Computed values

* AuBiInNi3 (P3m1): PBEsol formation energy 0.0 eV/atom
* AuGaSSe (Cm): PBE+D3(BJ) average volume per atom 21 Å³ per atom
* InGaAsP (Pmm2): PET-OMAD-S (machine-learned potential) compression modulus 64 GPa
* SnI2, sheet: MACE-MPA-0 (machine-learned potential) formation energy -0.7 eV/atom
* NbSe2 (niobium(IV) selenide), sheet, +2% uniaxial strain along the shortest lattice vector, other dimensions fixed: WC density of electronic states g(E) within roughly 0.2 eV on either side of the Fermi level 0.928 states/eV per atom, strain energy 3.803 meV per atom, uniaxial stress (tension positive) 1.761 N/m
* Ba2PCl (R-3m), -1.6% uniaxial strain along [11-20]: PBEsol unit cell dimension c 22.49 Å, density 4.198 g/cm³, mean nearest-neighbour distance 3.176 Å, shortest center-to-vertex distance in the Ba coordination polyhedron 3.123 Å, distance from Ba to its farthest first-shell neighbor 3.354 Å, mean lateral strain ε_lat 0.522 % [experiment: unstrained Ba2PCl (R-3m): a = 4.631, c = 22.71 Å (diffraction); unstrained Ba2PCl (anti-α-NaFeO2 type, R-3m): density 4.01 g/cm³]
* Al6EuLaRu4 (P6/mmm): MACE-MPA-0 (machine-learned potential) (remark: without LO-TO splitting) highest Γ-point phonon frequency 328 cm⁻¹
* Cu (copper): PBE (remark: doubtful) compression modulus 142 GPa [experiment: bulk modulus 133 GPa (typical textbook value)]
* HgMgSe2 (P3m1): SevenNet-l3i5 (machine-learned potential) (remark: without LO-TO splitting) highest Γ-point phonon frequency 250 cm⁻¹
* Al2NP (P3m1): SCAN formation energy -0.9 eV/atom
* Ge2Si5Sn3 (R3m), at 1.5 GPa: PBEsol (V − V_0)/V_0 -2.173 %
* wurtzite indium(III) arsenide, ε_biax = -3% in the (0001) plane: PBE lowest zone-center optical phonon frequency (negative if imaginary) 37.71 cm⁻¹